Computed values

1. HfGeO₄ (C2/m): PBEsol V/N 13 Å^3/atom [expt.: HfGeO4 (I41/a): volume 10.34 Å³/atom (diffraction)]
2. HfTaO4 (P4/mmm): PBEsol V/N 10 Å^3/atom